First-principles data

BaAu2 (space group P6/mmm) was studied in DFT (LDA), where its volume equals 26.6 Å³/atom. In experiments on it, the volume is 27.44 Å³/atom (diffraction).

Within DFT (r2SCAN), Pt5Al (space group P4/mmm) is found to have a volume of 14.9 Å³/atom.

Within DFT (LDA), Ge7Si (space group R3m, rhombohedral) is found to have a volume of 21.5 Å³/atom.

Cd2Hg2ZnS5 (space group I-4m2, tetragonal) (biaxial ε_∥ = -0.5%, (001) plane) was studied in DFT (r2SCAN), where its volume equals 24.3 Å³/atom.

Within DFT (r2SCAN), YLuNbAsO8 (space group I-4m2, tetragonal) is found to have a volume of 13.6 Å³/atom.

Cd6Te5Se (space group Cm, monoclinic) was studied in DFT (r2SCAN), where its volume equals 34.1 Å³/atom.

Within PET-OMat-S (machine-learned potential), NaH2N (space group P2_1/m, monoclinic) is found to have a volume of 10.0 Å³/atom. Experiment gives NaH2N (Fddd) a volume of 11.79 Å³/atom (diffraction).

Within SevenNet-0+D3(BJ) (machine-learned potential), Li6PO5Br (space group F-43m) is found to have a volume of 10.8 Å³/atom.